Calculated properties

r²SCAN+rVV10 run on Tl2SnTeS2 (space group Pnma) finished: heat of formation = -0.42 eV per atom
r2SCAN run on hexagonal Sc3VN4 (space group P63/mmc, #194) finished: heat of formation = -1.91 eV per atom
r2SCAN run on orthorhombic In5Ga2 (space group Ibam, #72) finished: heat of formation = 0.04 eV per atom
r2SCAN run on hexagonal Pt2Si (space group P-62m, #189) finished: heat of formation = -0.65 eV per atom [observed: Pt2Si (I4/mmm): formation enthalpy -190 kJ/mol (298.15 K, calorimetry)]
r2SCAN run on tetragonal Ta7W (space group P-4m2, #115) finished: heat of formation = 0.04 eV per atom
r2SCAN run on hexagonal Sc2TaB6 (space group P6/mmm, #191) finished: heat of formation = -0.93 eV per atom
r2SCAN run on CoNi2 (space group Cmcm) finished: heat of formation = 0.00 eV per atom
r2SCAN run on cubic ThScRu4 (space group F-43m, #216) finished: heat of formation = -0.29 eV per atom
r2SCAN run on TaW2N (space group P4/nmm) finished: heat of formation = -0.61 eV per atom
r2SCAN run on rhombohedral MoAl2As2S2 (space group R3m, #160) finished: heat of formation = -0.77 eV per atom
r²SCANh run on tetragonal Ba2SrRuH6O (space group P4/mbm, #127) finished: heat of formation = -1.03 eV per atom
r2SCAN run on Sc2SeS (space group R3m) finished: heat of formation = -1.98 eV per atom
r2SCAN run on monoclinic Sr2Si5N8 (space group Cc, #9) finished: heat of formation = -1.38 eV per atom
r2SCAN run on cubic Fe3Co4Ga (space group Im-3m, #229) finished: heat of formation = -0.22 eV per atom
r²SCAN+U run on monoclinic IrV3O9 (space group C2/c, #15) finished: heat of formation = -2.03 eV per atom
r2SCAN run on MgZn3O4 (space group Pmc21) finished: heat of formation = -1.94 eV per atom